First-principles data

compound & symmetry & system & functional & remark & result & experiment \\
\hline
Bi2O3 (010) surface & Pbcn & 10.4 Å thick film & HSE06 hybrid DFT & - & calculated smallest valence-to-conduction band gap at the same k-point 3.571 eV & bulk Bi2O3 (β, tetragonal, P-421c): band gap = 2.58 eV \\
OsTlO3 (11-20) surface & R-3 & 10.9 Å thick film & HISS & doubtful: the gap is so narrow that the bands may be crossed or inverted & calculated smallest valence-to-conduction band gap at the same k-point 0.126 eV & - \\
Ga2Al3Sb5 (100) surface & I-4m2 & 6.5 Å thick film & HSE06 hybrid DFT & - & calculated smallest valence-to-conduction band gap at the same k-point 1.053 eV & - \\
Hf3SnS8 & P2/m & sheet, 2 layers & HISS & - & calculated smallest valence-to-conduction band gap at the same k-point 2.633 eV; directional harmonic mean hole mass ⟨1/mh*⟩⁻¹ 0.398 m_e & - \\
BaWN3 (010) surface & C2/m & 7.7 Å thick film & HSE06 hybrid DFT & - & calculated smallest valence-to-conduction band gap at the same k-point 1.864 eV & - \\
YAgOSe & R-3m & - & TASK & - & calculated smallest valence-to-conduction band gap at the same k-point 1.727 eV & - \\
CuBiS2 & R-3m & - & DFT (PBEsol) & - & calculated smallest valence-to-conduction band gap at the same k-point 1.323 eV & CuBiS2 (Pnma): band gap = 1.65 eV (approximate value) \\
Si (010) surface & P2_1/m & H-capped slab of thickness 11.5 Å & DFT (PBEsol) & - & calculated smallest valence-to-conduction band gap at the same k-point 1.400 eV & bulk Si (Fd-3m): smallest direct gap = 3.29 eV (single crystal, 300 K, low-field Schottky-barrier electroreflectance) \\
MgZrNi2Bi2 & I-42d & - & HSE06 hybrid DFT & - & calculated smallest valence-to-conduction band gap at the same k-point 0.339 eV & - \\
CsScCdBr6 (11-20) surface & P312 & 14.0 Å thick film & HISS & - & calculated smallest valence-to-conduction band gap at the same k-point 4.743 eV & - \\
MgHgSe2 (110) surface & I-42d & 10.6 Å thick film & HSE06 hybrid DFT & - & calculated smallest valence-to-conduction band gap at the same k-point 2.218 eV & - \\
BaMgBiH (11-20) surface & P3m1 & 12.0 Å thick film & HISS & - & calculated smallest valence-to-conduction band gap at the same k-point 1.921 eV & - \\